DFT results

With DFT-PBEsol, we obtain for ZrAuIn (Cmcm) a mean atomic volume of 19.8 A^3/atom.

Calculations on Ga₂BAs₂Sb (Imm2) with r2SCAN-L yield a mean atomic volume of 21.3 A^3/atom.

Calculations on Zn₄SnSiO₈ (I4̄) with rigid-ion Morse (force field) yield a mean atomic volume of 12.4 A^3/atom.

Calculations on BeAg₂SnSe₄ (I4̄2m) with PET-OMat-S (machine-learned potential) yield a mean atomic volume of 25.1 A^3/atom.

Calculations on Ca4N2ClI (R-3m) (-1.2% biaxial strain in the (11-20) plane) with SevenNet-l3i5 (machine-learned potential) yield a mean atomic volume of 20.9 A^3/atom.

Calculations on KRbTeSe (P3m1) with DFT-HSE06 yield a mean atomic volume of 41.4 A^3/atom.

With DFT-PBEsol, we obtain for CsGaTe₂ (C2) a mean atomic volume of 45.6 A^3/atom. When CsGaTe2 (C2/c) is measured, the volume is 38.40 Å³/atom (diffraction).

With DFT-r2SCAN, we obtain for ZnAlAsSe (R3m) (-0.5% biaxial strain in the (0001) plane) a mean atomic volume of 22.6 A^3/atom.

With PET-OMAD-S (machine-learned potential), we obtain for Hf₂TiRh₉ (P3̄m1) a mean atomic volume of 14.4 A^3/atom.

Calculations on Mg2CdZnTe4 (Cm) (-0.75% uniaxial strain along [010]) with PET-OMat-S (machine-learned potential) yield a mean atomic volume of 33.6 A^3/atom.

With DFT-HSE06, we obtain for MgZnGe2As4 (Pc) a mean atomic volume of 23.8 A^3/atom.

Calculations on AlB2PAs2 (Imm2) (+2% uniaxial strain along [010]) with PET-OMat-S (machine-learned potential) yield a mean atomic volume of 16.2 A^3/atom.